First-principles data

## Hg$_2$GePbP$_4$ (I$\bar{4}$)
PBE0 results
volume per atom: 24 Å³/atom

## Ba$_2$AgSi(11$\bar{2}$0) surface (R3m), d$_{slab}$ = 6.8 Å
r2SCAN+SOC results
workfunction: 2.6 eV

## Sc$_5$AsTe$_5$ (C2/m), neutral Te-on-Sc antisite defect (Te$_{Sc}$) (site 1 of 3), pure-element reservoirs, 33-atom supercell
PBEsol results
defect formation energy: 3.7 eV

## Hf$_5$Co$_4$Pd (P4/mmm)
r2SCAN+rVV10 results
N(E) within ~0.2 eV of E$_F$: 0.569 states/eV per atom
degree of spin polarisation around E$_F$: 33.67 %
largest atomic spin magnetic moment: 1.491 Bohr magnetons

## AuNi$_3$Sn$_3$ (Cm)
PBEsol results
Debye temperature (elastic): 259.7 K

## MgZn$_2$O$_3$(11$\bar{2}$0) surface (P$\bar{3}$m1), d$_{slab}$ = 7.5 Å
HSE06 results
theoretical lowest direct band-gap energy E$_{dir}$: 2.104 eV
lab value: MgZn2O3 (alloy, P63mc): band gap 3.99 eV (film, optical transmission)

## Mg$_2$Cd$_4$SSe$_5$ (Pm), Se-site Sb (Sb$_{Se}$) (site 1 of 5), site fraction 1/10
PBEsol results
substitution energy E$_{sub}$: 2.8 eV

## Ga$_8$Se$_5$S$_3$ (P3m1), Ga-site Ge (Ge$_{Ga}$) (site 2 of 8), site fraction 1/24
rVV10 results
substitution energy E$_{sub}$: 1.5 eV

## orthorhombic ZnSiN$_2$, N-site S (S$_{N}$) (site 2 of 2), site fraction 1/16
HSE06 results
theoretical widest DOS gap near the Fermi level E$_F$: 4.122 eV
theoretical E$_{gap}$ (HOMO-LUMO): 0.000 eV

## A15 Nb$_3$Sn (Pm$\bar{3}$n), Sn-site Sb (Sb$_{Sn}$), site fraction 1/8
HISS results
N(E) within ~0.4 eV of E$_F$: 0.883 states/eV per atom

## Pd$_3$CuZn (Cmcm), neutral vacant Pd site (Va$_{Pd}$) (site 2 of 3), supercell of 30 atoms
r²SCAN results
average outward displacement of the defect's nearest neighbors: -0.053 angstrom
max. displacement of host atoms: 0.126 angstrom

## Zr$_6$CuGa$_2$ (P31m), Ga-site Sn (Sn$_{Ga}$), site fraction 1/12
PET-OMat-S (machine-learned potential) results
remark: doubtful: it relaxed to a cell whose proportions differ from the given one's by over 8%
substitution energy E$_{sub}$: -0.1 eV

## Y$_2$CoNi$_3$Si$_2$Ge$_2$ (I2$_1$2$_1$2$_1$)
r²SCAN results
N(E) within ~0.4 eV of E$_F$: 0.428 states/eV per atom
degree of spin polarisation around E$_F$: 2.53 %
largest atomic spin magnetic moment: 1.073 Bohr magnetons
energy of mixing ΔE$_{mix}$ (reference states: Y$_2$CoNi$_3$Ge$_4$ and Y$_2$CoNi$_3$Si$_4$, both in space group P$\bar{4}$m2): 4.650 meV per atom

## Hf$_3$Au$_2$CuAl$_3$(10$\bar{1}$0) surface (P$\bar{6}$2m), d$_{slab}$ = 11.6 Å
HSE06 results
theoretical VBM–CBM gap: 0.0 eV

## Ni$_4$Zn (I4/m)
PBEsol+SOC results
N(E) within ~0.2 eV of E$_F$: 1.286 states/eV per atom
largest atomic spin magnetic moment: 0.304 Bohr magnetons
magnitude of the largest atomic orbital magnetic moment: 0.024 Bohr magnetons

## MoRuGe, (11$\bar{2}$0)-cut slab, roughly 8 angstroms thick, using the ordered phase's crystallographic axes, outermost ruthenium atoms replaced by palladium
HSE06 results
workfunction: 4.7 eV